PBEsol predicts that La4Te3SeS3 (space group C2) (on the lattice of Y4Te3SeS3) has a calculated lowest direct band-gap energy E_dir of 1.344 eV. HSE06+D3 gives IBr3 (space group P-1) (at 1 GPa) an a-axis lattice constant of 5.604 Å, a lattice parameter b of 6.076 Å, a lattice constant c of 8.618 Å, a density of 4.498 g/cm³, an average nearest-neighbor distance of 2.601 Å and a shortest Br–neighbor distance in the first coordination shell of 2.511 Å. r2SCAN gives Cu2InAlSeS3 (space group P1) a density of 4.492 g/cm³, an average nearest-neighbor distance of 2.322 Å, an a-axis lattice constant of 5.474 Å, a lattice parameter b of 5.479 Å, a lattice constant c of 6.694 Å and an average of the 4 shortest interatomic distances from the In site of 2.510 Å. PET-OMat-S (machine-learned potential) predicts that cubic MnFe3 (space group Pm-3m) (remark: without LO-TO splitting) has a maximum zone-center phonon frequency (no LO-TO splitting) of 246 1/cm. r2SCAN+D3(BJ) gives orthorhombic ScZnRhO4 (space group Imma) (remark: without LO-TO splitting) a maximum zone-center phonon frequency (no LO-TO splitting) of 657 1/cm. PBEsol predicts that tetragonal ordered Si0.125Ge0.875 (space group P-4m2) has a calculated lowest direct band-gap energy E_dir of 0.308 eV. PET-OMat-S+D3(BJ) (machine-learned potential) gives monoclinic ScO2 (space group C2/m) (+1.5% strain applied along the [100] axis) an E_strain of 1.695 meV/atom and a σ_uniaxial (tensile > 0) of 3.457 GPa. PBEsol predicts that tetragonal CuAlSiSe4 (space group I-4) has a lowest q = 0 optical phonon frequency ν_opt (minus sign if imaginary) of 74.98 1/cm, a mean clamped-ion dielectric constant of 8.402 and a n_avg (long-wavelength limit, mean over directions) of 2.899. PBEsol gives orthorhombic HfNb2CN2 (space group Immm) an enthalpy of formation of -1.2 eV atom⁻¹. PBEsol gives monoclinic Y2Cu3Al (space group Cm) a volume per atom of 18 Å3/atom. HSE06 predicts that tetragonal Cs2ZrBr5I (space group I4mm) has a calculated lowest direct band-gap energy E_dir of 3.387 eV. optB88-vdW predicts that tetragonal BaWO4 (under biaxial strain of -2% in the (001) plane) has a calculated lowest direct band-gap energy E_dir of 4.622 eV. HSE06 gives rhombohedral Pd3Au (space group R-3m) a volume per atom of 16 Å3/atom. LDA predicts that tetragonal TiPd2 (space group I4/mmm) has a N(E) within ~0.2 eV of EF of 0.684 states/eV per atom and a mean magnitude of the group velocity on the Fermi surface of 3.257 10⁵ m/s. r2SCAN+D4 predicts that monoclinic MgCd2HgS2Se2 (space group Pm) (remark: doubtful) has a hole eff. mass (directional harmonic avg.) of 0.332 m0. PBEsol predicts that monoclinic Te3SeO8 (space group C2) (pressurized to 4 GPa) has a volume per atom of 13 Å3/atom. Measurements on Te3SeO8 (P-1) at ambient pressure find a volume of 14.64 Å³/atom (diffraction). r2SCAN predicts that orthorhombic BaPdSi3 (space group Fmm2) has a calculated VBM–CBM gap of 0.0 eV. r2SCAN predicts that tetragonal Pb6MgSe7 (space group I4/mmm) (remark: without LO-TO splitting) has a maximum zone-center phonon frequency (no LO-TO splitting) of 264 1/cm. HISS predicts that orthorhombic LaLuInF7 (space group Amm2) has a calculated lowest direct band-gap energy E_dir of 5.747 eV. PBEsol gives trigonal SrRhO6I (space group P312) a lowest q = 0 optical phonon frequency ν_opt (minus sign if imaginary) of 126.0 1/cm, a mean clamped-ion dielectric constant of 5.729, a n_avg (long-wavelength limit, mean over directions) of 2.393 and a signed birefringence (nε − nω) of -0.787. DD-PBE0 gives B-V2O5 (space group C2/c) ([001], [010] shear strain component = +3%) a calculated VBM–CBM gap of 2.4 eV. Experimentally, unstrained V2O5 (Pmmn) has an optical gap of 2.31 eV (powder, diffuse reflectance). HSE12s gives tetragonal YAgZnAl2 (space group I4mm) (lattice parameters set to YCuZnAl2 values) a N(E) within ~0.2 eV of EF of 0.336 states/eV per atom. r2SCAN gives tetragonal Zr4NiPd (space group I422) a lowest q = 0 optical phonon frequency ν_opt (minus sign if imaginary) of 113.0 1/cm. PBEsol predicts that two-layer pseudowollastonite (CaSiO3) (-1.2% strain applied along the [001] axis) has an E_strain of 0.670 meV/atom and a σ_uniaxial (tensile > 0) of -1.348 GPa.